stannite Cu₂SiTe₄Zn (-1.5% uniaxial strain along [110]) was studied in DFT-HSE06 (remark: doubtful: the cell isn't fully relaxed), where its mean atomic volume equals 26.4 A^3/atom.
AlAs₂Ga₂InSb₂ [Cm] (-3% uniaxial strain along [001]) was studied in DFT-HSE06, where its mean atomic volume equals 26.8 A^3/atom.
As₇B₈P [P3m1] was studied in PET-MAD-S 1.6 (machine-learned potential), where its mean atomic volume equals 13.5 A^3/atom.
AsIn₄NP₂ [R3m] (at 4 GPa) was studied in DFT-PBEsol, where its mean atomic volume equals 22.2 A^3/atom.
Within HISS, CGe₆Sn [Cm] is found to have a mean atomic volume of 20.5 A^3/atom.
Within DFT (LDA), Sn3SiGe4 [Cm] (at 1.5 GPa) is found to have a mean atomic volume of 25.0 A^3/atom.
FeSi-type RuSi (+2.25% biaxial strain in the (001) plane) was studied in DFT-HSE06, where its mean atomic volume equals 13.1 A^3/atom.
Within r2SCAN+D3(BJ)-ATM, S₅Te₃Ti₄ [P3m1] (+1.2% uniaxial strain along [11-20]) is found to have a mean atomic volume of 22.7 A^3/atom.
AsRb₃ [Fm-3m] was studied in PET-OMAD-S (machine-learned potential), where its mean atomic volume equals 36.9 A^3/atom.
ScCuS2 [P-421m] was studied in r2SCAN+D3(BJ), where its mean atomic volume equals 17.4 A^3/atom. Measurements on ScCuS2 (P3m1) find a volume of 18.40 Å³/atom (diffraction).
Within DFT-PBEsol, Ba₈NiPt₃ [R-3m] is found to have a mean atomic volume of 41.9 A^3/atom.
Within DFT (LDA), Bi₂GeTe₄ [R3m] is found to have a mean atomic volume of 31.6 A^3/atom. Experiment gives Bi2GeTe4 (R-3m) a volume of 29.61 Å³/atom (diffraction).
Within DFT-r2SCAN, C54 Si₂Ti [Fddd] is found to have a mean atomic volume of 14.0 A^3/atom. In the lab, it shows a volume of 14.14 Å³/atom (diffraction).
Within DFT-PBEsol, rutile MoO₂ is found to have a mean atomic volume of 11.2 A^3/atom. In the lab, it shows a volume of 11.02 Å³/atom (diffraction).
B2 MnPd [Pm-3m] (+2.4% biaxial strain in the (001) plane) was studied in DFT-r2SCAN (remark: not the ground state), where its mean atomic volume equals 15.1 A^3/atom. In the lab, unstrained MnPd (Pm-3m) shows a volume of 15.63 Å³/atom (diffraction).
AlRh [P2/m] was studied in DFT-PBEsol, where its mean atomic volume equals 13.7 A^3/atom.
Within HSE06+D3(BJ), PtS₆VZr [P3m1] is found to have a mean atomic volume of 18.6 A^3/atom.
Hg₃SeTe₂ [P6₃mc] was studied in PET-MAD-S 1.6 (machine-learned potential), where its mean atomic volume equals 33.6 A^3/atom.
Within DFT (LDA), HfO₂ [P4₂/nmc] is found to have a mean atomic volume of 10.4 A^3/atom. In the lab, HfO2 (P21/c) shows a volume of 11.53 Å³/atom (diffraction).
Ga2BP3 [P3m1] was studied in PET-OMat-S (machine-learned potential), where its mean atomic volume equals 17.7 A^3/atom.
AsPdY [Pnma] was studied in PET-OMat-S (machine-learned potential), where its mean atomic volume equals 19.5 A^3/atom.
Within DFT-PBEsol, CaCsF₆Sc [P-6] is found to have a mean atomic volume of 13.6 A^3/atom.
CsI₄Li₂Rb [Imm2] (-2% biaxial strain in the (100) plane) was studied in DFT-r2SCAN, where its mean atomic volume equals 40.7 A^3/atom.
Ag2HgGeSe3Te [Cm] (at 2 GPa) was studied in DFT (LDA), where its mean atomic volume equals 25.2 A^3/atom.